Computed values

| Compound | Space group | System | measured | Method | Remark | Result |
|---|---|---|---|---|---|---|
| In7Pd3 | Im-3m | - | formation enthalpy -0.446 eV per atom (at 300 K, by direct drop calorimetry) | DFT (PBEsol) | - | E_f -0.41 eV atom⁻¹ |
| Al2Ru3B2 | Cmmm | - | - | TM | - | average volume per atom 11.1 Å^3/atom |
| K2InBiI6 | R3 | - | - | DFT (r2SCAN) | - | E_f -1.13 eV atom⁻¹ |
| AgNi2IO6 | R3 | - | - | DFT (PBEsol) | not the ground state; doubtful: the run may have ended in a false, metastable or unconverged electronic or spin state | a 5.229 angstrom; unit-cell parameter c 14.38 angstrom; calculated density 6.555 g cm⁻³ |
| Zr3Ta3Ir2 | Pmm2 | - | - | DFT (LDA) | - | N(E) within ~0.2 eV of E_F 0.773 states/eV per atom |
| Al3Ni2Co | P-3m1 | - | - | PET-OMat-S (machine-learned potential) | - | bulk modulus 160 GPa |
| PbCuAu2Te4 | I-42m | - | - | DFT (PBEsol) | - | average volume per atom 30.4 Å^3/atom |
| GaCoNiRu | F-43m | - | - | DFT (PBEsol) | - | E_f -0.05 eV atom⁻¹ |
| BaSiF | R-3m | - | - | PET-MAD-S 1.6 (machine-learned potential) | without LO-TO splitting | top zone-centre optical mode 360 cm-1 |
| OsCs2Cl2Br4 | I4/mmm | - | - | DFT (PBEsol) | - | N(E) within ~0.2 eV of E_F 0.663 states/eV per atom; spin polarization ratio near the Fermi energy -99.68 %; maximum spin magnetic moment on a single atom 1.408 μ_B |
| SnCrSrCdO6 | F-43m | - | - | DFT (PBEsol) | - | net magnetic moment μ 0.19 Bohr magnetons per atom |
| Cu2HgGeS3Se | Cm | - | - | DFT (PBEsol) | - | a 7.851 angstrom; lattice parameter b 7.838 angstrom; unit-cell parameter c 6.575 angstrom; calculated density 5.850 g cm⁻³; mean nearest-neighbour distance 2.320 angstrom; β (conventional cell) 126.1 ° |
| TiMoSiC3 | P3m1 | - | - | MS-PBEl | - | N(E) within ~0.2 eV of E_F 0.415 states/eV per atom |
| Cu3NiCo4 | R-3m | under an applied pressure of 2.5 GPa | - | PET-OMat-S (machine-learned potential) | - | average volume per atom 11.0 Å^3/atom |
| Lu3CP | Cmcm | - | - | DFT (r2SCAN) | - | average volume per atom 19.0 Å^3/atom |
| La2Ni4AlSi3 | P-4m2 | - | - | MACE-MPA-0 (machine-learned potential) | - | Voigt–Reuss–Hill shear modulus 49.14 GPa; Young's modulus E in the Hill approximation 126.6 GPa; second-order elastic constant C11 176.9 GPa; second-order elastic constant C12 45.65 GPa; second-order elastic constant C13 75.99 GPa; second-order elastic constant C33 148.5 GPa |
| MgLaNi2As2 | P-3m1 | - | - | mBEEF | - | average volume per atom 16.9 Å^3/atom |
| SnSrO3 | Imma | under biaxial strain of +2% in the (100) plane | - | DFT (r2SCAN) | - | E_onset (α = 10 μm⁻¹) 3.678 eV; R at 589 nm 12.18 %; RI at 589 nm 2.072; 589 nm extinction coefficient 0.000; RI at 193 nm 2.318; 193 nm extinction coefficient 0.424 |
| TiCr2Pt9 | P4/mmm | - | - | MACE-MPA-0 (machine-learned potential) | - | bulk modulus 242 GPa |
| TaAl | P4/mmm | - | - | DFT (r2SCAN) | - | calculated density 10.41 g cm⁻³; mean nearest-neighbour distance 2.820 angstrom; a 2.820 angstrom; unit-cell parameter c 4.168 angstrom; average of the 14 shortest interatomic distances from the Al site 3.024 angstrom |
| SnCuAu2 | Fm-3m | under an applied pressure of 2 GPa | - | WC | - | N(E) within ~0.2 eV of E_F 0.268 states/eV per atom; average v_F 9.105 10⁵ m/s |
| γ′-Co3Ta | - | - | volume 12.36 Å³/atom (diffraction) | DFT (PBEsol) | - | average volume per atom 11.5 Å^3/atom |
| GaCu2AuS4 | Ama2 | - | - | hybrid DFT (HSE06) | doubtful: it includes the strain energy of another functional's geometry | ΔE relative to the I-42m configuration -1.331 meV/atom |
| MnBr2 | P4/nbm | - | - | DFT (LDA) | doubtful | hole effective mass m_h* harmonically averaged over directions 1.594 m_e |
| Ge3Bi2Te6 | R3m | -0.75% uniaxial strain along [11-20] | - | rev-vdW-DF2 | - | N(E) within ~0.4 eV of E_F 0.231 states/eV per atom |
| AlCu5Ru | R3m | - | - | PET-OMAD-S (machine-learned potential) | without LO-TO splitting | top zone-centre optical mode 320 cm-1 |
| cubic Al3Pu | - | - | - | WC | - | net magnetic moment μ 0.00 Bohr magnetons per atom |
| PbBaNCl | Pmm2 | - | - | MACE-MPA-0 (machine-learned potential) | - | average volume per atom 29.5 Å^3/atom |
| Ti2BiKO6 | R3 | - | K0.5Bi0.5TiO3 (alloy, P4mm): optical gap 3.01 eV (ceramic, direct-gap Tauc plot, UV-visible Tauc plot) | DSH | - | calculated band gap 5.00 eV |
| SrClI | C2/m | - | - | rev-vdW-DF2 | - | E_f -2.37 eV atom⁻¹ |
| PbSiO3 | Pmmn | - | PbSiO3 (monoclinic): refractive index 1.961 (at 589 nm, anisotropic crystal) | rev-vdW-DF2 | - | E_onset (α = 10 μm⁻¹) 3.864 eV; R at 589 nm 15.77 %; RI at 589 nm 2.317; 589 nm extinction coefficient 0.000; RI at 193 nm 2.355; 193 nm extinction coefficient 1.121 |
| CdKRbO2 | I4mm | +3% equibiaxial strain in (001), other strain components zero | - | DFT (LDA) | - | average electron effective mass 0.59 m_e |